PBE run on Sn4AgAu3 (No. 146), +1% isotropic strain within the (0001) plane finished: strain along the (0001) plane normal = -1.563 %
PBEsol run on half-Heusler ScNiSb (F-43m) (remark: doubtful: the gap is so narrow that the bands may be inverted) finished: effective mass of electrons = 0.80 m_e
Stillinger-Weber (force field) run on HgCd5S2Se4 (No. 156) finished: G_Hill = 31.55 GPa, Young's modulus E in the Hill approximation = 79.61 GPa, elastic constant C11 = 100.1 GPa, elastic constant C12 = 35.38 GPa, elastic constant C13 = 31.55 GPa, elastic constant C33 = 104.3 GPa
PBEsol run on Sn4BNS2 (P-3m1) finished: average volume per atom = 18 A^3/atom
PBE run on Zn3Hg2SeTe4 (No. 44), -1.5% isotropic strain within the (001) plane finished: mean in-plane normal stress in the tension-positive convention = -0.793 GPa
SCAN run on rhodium ditelluride (No. 58) (remark: doubtful: it includes the strain energy of another functional's geometry) finished: formation energy per atom = -0.5 eV atom⁻¹
PBE run on RuPd4AlI2, sheet, +1% biaxial strain in its plane finished: avg. NN distance rNN = 2.726 Å, thickness between the outermost atoms = 7.605 Å, shortest center-to-vertex distance in the Ru coordination polyhedron = 2.689 Å, distance from ruthenium to the furthest atom in its first coordination sphere = 2.832 Å
PBE run on V4CaO8 (No. 166) finished: magnetization M = 0.4 μB/atom
WC run on NiPdSi2 (No. 11), +0.75% isotropic strain within the (001) plane finished: D(E) averaged from about 0.4 eV below to about 0.4 eV above EF = 0.291 states/eV per atom
r²SCAN run on Co4SiGe3 (Pm), on the lattice of Pt4SiGe3 finished: D(E) averaged from about 0.2 eV below to about 0.2 eV above EF = 0.778 states/eV per atom
PET-OMAD-S (machine-learned potential) run on InAlAs2 (P3m1), +3.6% uniaxial strain along [0001] finished: average volume per atom = 26 A^3/atom
PBE run on In2AlPSb2 (P3m1), on the lattice of In2GaPSb2 finished: calculated band gap = 0.0 eV
PET-OMat-S (machine-learned potential) run on ZrNbSi2 (P21/m) finished: average volume per atom = 17 A^3/atom
BLYP run on Cs2BrI (P4/mmm) finished: K0 = 10 GPa
PBE run on AlGaInP3 (No. 8), 2 GPa finished: lowest q = 0 optical phonon frequency ν_opt (minus sign if imaginary) = 78.26 cm-1, average high-frequency dielectric constant = 9.738, static refractive index n(0) averaged over directions = 3.121
HSE06@PBE run on cubic BaSnO3 (Pm-3m) finished: calculated band gap = 2.0 eV; vs measured: band gap = 2.99 eV (cubic perovskite, single crystal, 300 K, optical absorption)
PBEsol run on ZrHf2Y (No. 25), uniaxial [001] strain of +2.4% finished: lowest q = 0 optical phonon frequency ν_opt (minus sign if imaginary) = 66.80 cm-1
LDA run on MnBi (P63/mmc), -1.5% biaxial strain in the (11-20) plane (remark: doubtful) finished: D(E) averaged from about 0.2 eV below to about 0.2 eV above EF = 0.904 states/eV per atom
PET-OMAD-S (machine-learned potential) run on Al2Ga2InAs5 (No. 8), uniaxial [010] strain of +1% finished: elastic strain energy = 0.603 meV per atom, uniaxial stress (+ tensile, − compressive) = 0.837 GPa
PET-OMAD-S+D3(BJ) (machine-learned potential) run on In5P2As2Sb (No. 119) finished: K0 = 59 GPa
SevenNet-l3i5 (machine-learned potential) run on thallium bismuth telluride (No. 166) finished: average volume per atom = 36 A^3/atom
PET-OMat-S (machine-learned potential) run on trizinc diantimonide (No. 137) (remark: without LO-TO splitting) finished: top zone-centre optical mode = 187 cm-1
PBE0 run on Zr2LaKO6 (No. 123), fixed KLaTi2O6 cell finished: calculated min. direct gap = 5.596 eV
PBEsol run on ZrSnSr2O6 (No. 123), 3 GPa finished: volume change = -1.759 %